Computed values

Formula, Symmetry, System, Functional, Remark, Top optical phonon [cm-1], measured
SiGeN2O, P1, "+1.5% biaxial strain in the (001) plane, other dimensions held", r²SCAN, without LO-TO splitting, 947, -
hexagonal TiCoGe, P63/mmc, in the unit cell of MnCoGe, HSE06, doubtful; without LO-TO splitting, 331, -
C49 titanium disilicide, Cmcm, -, SevenNet-0 (machine-learned potential), without LO-TO splitting, 343, -
cubic MgZrPdAg, F-43m, -, r²SCAN, without LO-TO splitting, 247, -
LiIO3, P63, -, PBEsol, without LO-TO splitting, 777, "highest zone-centre phonon 848 cm⁻¹ (single crystal, E1 polar mode, Raman)"
cubic YAgSn, F-43m, -, PBEsol, without LO-TO splitting, 169, -
Au2CuSn, R3m, -, HSE06, without LO-TO splitting, 171, -
L12-ordered AgCu3, -, -, r²SCAN, without LO-TO splitting, 225, -
beta-tungsten disilicide, -, -, PET-MAD-S 1.6+D3(BJ) (machine-learned potential), without LO-TO splitting, 440, "WSi2 (I4/mmm): highest zone-centre phonon 450 cm⁻¹ (film, Raman scattering)"
tetragonal NbIr5Al4, P4/mmm, -, PET-OMAD-S (machine-learned potential), without LO-TO splitting, 419, -
hexagonal Hf6NiGe2, P-62m, -1% uniaxial strain parallel to [0001], r²SCAN, without LO-TO splitting, 229, -
rhombohedral In5Al2P4As3, R3m, "(0001) biaxial strain, ε = +1.6%", PET-OMAD-S+D3(BJ) (machine-learned potential), without LO-TO splitting, 437, -
WMoCuPt, Pmmm, -, PET-OMAD-S (machine-learned potential), without LO-TO splitting, 211, -
trigonal ZrSn2S5Se, P3m1, "(0001) biaxial strain, ε = -1.6%", HSE06+D3(BJ), without LO-TO splitting, 383, -
tetragonal AgHg2BSe4, I-4, "(001) biaxial strain, ε = -0.8%", r²SCAN, without LO-TO splitting, 537, -
monoclinic BaSF, C2/m, -, HSEsol+SOC, without LO-TO splitting, 522, -
Hf2ZnN, P63/mmc, at 6 GPa, r²SCAN, without LO-TO splitting, 565, -
tetragonal Na2MoF5, P4/mmm, -, r²SCAN, not the ground state; without LO-TO splitting, 649, -
tetragonal SrPtZn, P4/nmm, -, PBEsol, without LO-TO splitting, 175, -
ScIrSn, F-43m, -, r²SCAN, without LO-TO splitting, 221, -
tetragonal ZrMn2, I4/mmm, in the unit cell of VMn2, HSE06, without LO-TO splitting, 396, -
hexagonal Fe3Al2Pb, P-6m2, -, HSE06, without LO-TO splitting, 345, -
monoclinic ZnBr3, C2, -, PBEsol, without LO-TO splitting, 224, -
CaPd2Al, Pmmn, -, PET-OMat-S (machine-learned potential), without LO-TO splitting, 305, -
CsCl-type iron monosilicide, -, "ε_biax = +3% in the (001) plane, all other strains zero", PBEsol, without LO-TO splitting, 277, "unstrained FeSi (cubic B20, P213): highest zone-centre phonon 436 cm⁻¹ (Raman scattering)"
orthorhombic NbV3Ni2, Fmm2, in the unit cell of Ta3NbNi2, HSE06, without LO-TO splitting, 300, -
ScZrGa4, F-43m, -, PBEsol, without LO-TO splitting, 305, -
trigonal LaSc2NSe2, P-3m1, -, HSE06, without LO-TO splitting, 401, -
tetragonal MgNb2Ni3, P4/mmm, "(001) biaxial strain, ε = +1.6%", HSEsol, without LO-TO splitting, 288, -
tetragonal Mg2ScAl, P4/mmm, -, LDA, without LO-TO splitting, 304, -
tetragonal LaCoP, I41md, "(001) biaxial strain, ε = -1.6%", HSE06, without LO-TO splitting, 320, -
anti-Ruddlesden–Popper Ca4Bi2O, -, shear strain of +4.5% between the [100] and [001] directions, PBEsol+D3(BJ), without LO-TO splitting, 345, -